With TPSS, we obtain for FeMnCsO₆ (P-31m, trigonal) (remark: not the ground state) a density of states within about 0.4 eV of the Fermi energy of 0.407 states/eV per atom, a spin polarisation near the Fermi level of 64.58 % and a maximum local spin moment of 1.837 μ_B. With HLE17, we obtain for TiRh3 (Pm-3m) (+3.6% shear strain between [110] and [001]) a density of states within about 0.2 eV of the Fermi energy of 0.997 states/eV per atom and a mean magnitude of the group velocity on the Fermi surface of 3.821 10⁵ m/s. With r2SCAN, we obtain for InPdF₆ (P-1, triclinic) (-2.4% uniaxial strain along [100]) a longest Pd bond length in the first coordination shell of 2.142 Å and an average lateral strain of 0.571 %. Calculations on Al₂SnGeP₄ (Amm2, orthorhombic) (Amm2 order with 0% unlike pairs) with OFR2 (remark: doubtful: it includes the strain energy of another functional's geometry) yield a formation energy per atom of -0.20 eV atom⁻¹. With PBEsol, we obtain for NbTaO₄ (Pmn2₁, orthorhombic) a density of states within about 0.4 eV of the Fermi energy of 0.427 states/eV per atom. With r2SCAN, we obtain for AlIn₅NAs₅ (Cm, monoclinic) a density of states within about 0.4 eV of the Fermi energy of 0.106 states/eV per atom. With PBEsol, we obtain for GaCdTiMg (Pmmm, orthorhombic) (-1% biaxial strain in the (010) plane) a density of states within about 0.2 eV of the Fermi energy of 0.480 states/eV per atom, a mean magnitude of the group velocity on the Fermi surface of 4.222 10⁵ m/s, an E(ε) − E(0) of 2.126 meV per atom and a mean in-plane stress σ∥ (positive = tensile) of -1.739 GPa. Calculations on V6CrMn (Cmmm) (at 5 GPa) with r2SCAN yield an average volume per atom of 12.3 A^3/atom. With PBEsol, we obtain for ZnPt₆Sc (P4/mmm, tetragonal) (remark: without LO-TO splitting) a maximum zone-center phonon frequency (no LO-TO splitting) of 260 cm⁻¹. Experiment gives unstrained MgCuSb (F-43m) a volume of 19.55 Å³/atom (diffraction). Calculations on half-Heusler MgCuSb (F-43m) (-1.5% biaxial strain in the (001) plane) with LAK yield an average volume per atom of 20.1 A^3/atom. Calculations on NiRuMoW (Pmm2, orthorhombic) with SevenNet-l3i5 (machine-learned potential) yield a softest optical mode frequency at q = 0 (negative if unstable) of 21.37 cm⁻¹. Calculations on BaIn₂CaCl₆ (R3, rhombohedral) (on the lattice of CaIn2PbCl6) with LDA yield an effective mass of electrons of 0.90 m_e. Calculations on Cu₂CaO₃ (Pmmn, orthorhombic) with LDA yield a density of states within about 0.4 eV of the Fermi energy of 0.286 states/eV per atom. Calculations on AgRu₈ (I4/mmm, tetragonal) with PBEsol yield a density ρ of 11.96 g/cm3, a mean nearest-neighbour distance of 2.571 Å, a lattice constant a of 9.675 Å, a c lattice constant of 2.719 Å and an average distance from the Ru site to its 10 nearest neighbors of 2.660 Å. Calculations on Te₃As₄ (R-3m, rhombohedral) (+2.4% biaxial strain in the (0001) plane) with rev-vdW-DF2 yield an average volume per atom of 26.5 A^3/atom. With PBEsol, we obtain for Hf5Pt4Au (P4/mmm) a softest optical mode frequency at q = 0 (negative if unstable) of 29.96 cm⁻¹.